Computed values

## tetragonal SrS3 (strontium sulfide) in P-421m, No. 113, (100) surface plane, 6.7 Å thick film
HSE06 results
conduction band minimum below the vacuum level: 3.47 eV

## Cu2CdGeSeTe3 in Cm, (010) surface, 8.5 Å film
HSE06 results
mean nearest-neighbour (NN) spacing: 2.486 Å
film thickness measured between the outermost atomic centers: 8.716 Å
minimum atomic pair distance r_min: 2.296 Å

## YMn3Ga4O12 in Im-3
DD-RSH-CAM results
remark: not the ground state
theoretical band-gap energy: 5.87 eV

## FeAl5 in Pmma, (001) surface, 6.9 Å film
r2SCAN+rVV10 results
theoretical band-gap energy: 0.00 eV

## LaPdZn11 in P-1, Hg substituting for Zn (next to 1 Pd and 9 Zn), 1 in 22
r2SCAN results
substitution energy: 0.38 eV

## orthorhombic MoSeTe in Pnnm, No. 58
PET-MAD-S 1.6+D3(BJ) (machine-learned potential) results
remark: without LO-TO splitting
top zone-centre optical mode: 318 cm^-1

## HfIrCoAl in I-4m2
AM05 results
density of states N(E) averaged over approximately E_F ± 0.4 eV: 0.500 states/eV per atom
spin polarization near the Fermi level: 14.63 %
largest on-site spin moment: 0.880 μB

## orthorhombic La2Rh5B4 (lanthanum rhodium boride) in Fmmm, No. 69, Co replacing Rh (site 1 of 3), on 1 of 15 sublattice sites
r2SCAN results
unit cell dimension a: 5.518 Å
lattice constant b: 9.944 Å
c: 11.30 Å
average distance from the dopant site to its 4 nearest neighbors: 2.101 Å
change in cell volume per atom: -1.149 %

## orthorhombic intermetallic Ag5CuSn2 in Fmm2, No. 42, neutral Ag-site vacancy (site 2 of 5), relative to the pure elements, supercell of 32 atoms
MACE-MPA-0 (machine-learned potential) results
formation energy E_f: 0.41 eV

## cubic Ni in Fm-3m, No. 225
PBEsol results
density of states N(E) averaged over approximately E_F ± 0.4 eV: 1.506 states/eV per atom
spin polarization near the Fermi level: -67.60 %
Hill-averaged shear modulus G_H: 108.0 GPa
modulus of elasticity (Hill average): 279.8 GPa
elastic modulus C11: 318.1 GPa
elastic modulus C12: 183.1 GPa
expt.: shear modulus = 78 GPa (approximate value), Young's modulus = 207 GPa (fcc, average), C11 = 250 GPa (298 K), C12 = 153 GPa (298 K)

## monoclinic ZrTiMo2C4 (zirconium titanium molybdenum carbide) in C2/m, No. 12
LDA results
density of states N(E) averaged over approximately E_F ± 0.2 eV: 0.334 states/eV per atom

## MnBiS2Cl in Pnma
r2SCAN results
remark: not the ground state
average volume per atom: 22.7 A^3/atom
expt.: volume = 22.68 Å³/atom (diffraction)

## cubic PbSiO3 in Pm-3m, No. 221
AM05 results
Hill-averaged shear modulus G_H: 135.9 GPa
modulus of elasticity (Hill average): 339.1 GPa
elastic modulus C11: 315.7 GPa
elastic modulus C12: 178.3 GPa
elastic modulus C44: 214.1 GPa
isotropic Poisson ratio (VRH): 0.248
expt.: PbSiO3 (amorphous): Young's modulus = 44.08 GPa

## RuCu4Al10 in I4/mmm, Cd substituting for Al (site 1 of 3), 1 in 20
vdW-DF2 results
density of states N(E) averaged over approximately E_F ± 0.4 eV: 0.374 states/eV per atom

## monoclinic intermetallic Mn2Pd3Au6(001) in C2/m, No. 12, 9.8 Å thick film
optB86b-vdW results
remark: doubtful: it includes the strain energy of another functional's geometry
surface energy per unit area: 1.71 J/m2

## clausthalite (PbSe), Ni replacing Pb, on 1 of 16 sublattice sites
PBEsol results
remark: doubtful: the moment doesn't fit the electron count, so bands are partly filled on this k-mesh
theoretical highest occupied to lowest unoccupied eigenvalue gap: 0.000 eV

## tetragonal intermetallic Ir2RhGa4 in I4/mmm, No. 139
r2SCAN results
density of states N(E) averaged over approximately E_F ± 0.4 eV: 0.399 states/eV per atom

## monoclinic intermetallic CoCuAl(100) in P21/m, No. 11, 7.7 Å thick film
r2SCAN+rVV10 results
net magnetization: 0.57 μB/atom

## rhombohedral Zr2Nb2CN3(11-20) in R3m, No. 160, 4.8 Å thick film
HSE06 results
theoretical band-gap energy: 0.00 eV

## tetragonal ZrSnSiGeO8 in I-4m2, No. 119
BLYP results
ΔH_f: -2.32 eV per atom

## Hf2Ru6C in Fm-3m
PBEsol results
average volume per atom: 13.8 A^3/atom

## NiCu3 in I4/mmm
WC results
density of states N(E) averaged over approximately E_F ± 0.2 eV: 0.364 states/eV per atom

## rhombohedral intermetallic Ir3Al4(0001) in R-3m, No. 166, 13.5 Å thick film
LDA results
remark: doubtful: it includes the strain energy of another functional's geometry
surface energy per unit area: 1.77 J/m2

## cubic intermetallic Y4IrIn in F-43m, No. 216, Co replacing Ir, on 1 of 4 sublattice sites
SevenNet-l3i5 (machine-learned potential) results
substitution energy: 1.64 eV

## Zr2TaSe6 (zirconium tantalum selenide), 2D sheet
HSE06 results
density of states N(E) averaged over approximately E_F ± 0.4 eV: 0.328 states/eV per atom

## tetragonal LaFeSi3 (lanthanum iron silicide) in I4mm, No. 107, (100) surface plane, 8.3 Å thick film
HSE06 results
remark: doubtful: the cells may be in different spin or electronic states, so their differences needn't come from the stated change
vacuum work function: 3.88 eV

## InP (indium phosphide), (100) thin film, approx. thickness 14 Å, Sb instead of the outermost P
HISS results
theoretical band-gap energy: 0.97 eV

## monoclinic Cu2CdSiSSe3 in Cm, No. 8, Te replacing S, on 1 of 4 sublattice sites
HSE06 results
theoretical width of the largest electronic gap close to E_F: 1.468 eV
theoretical highest occupied to lowest unoccupied eigenvalue gap: 1.468 eV

## chalcopyrite MgGeP2, Pt replacing Ge, on 1 of 8 sublattice sites
PET-MAD-S 1.6 (machine-learned potential) results
substitution energy: 0.96 eV

## orthorhombic K2AuAgO4 (potassium gold silver oxide) in Amm2, No. 38, (010) surface plane, 8.6 Å thick film
HSEsol results
theoretical band-gap energy: 1.87 eV

## tetragonal Al3AsSb2 in I-4m2, No. 119
PBEsol results
bulk modulus K: 59 GPa

## monoclinic intermetallic Pd10CdNi in C2/m, No. 12
r2SCAN+rVV10 results
theoretical band-gap energy: 0.00 eV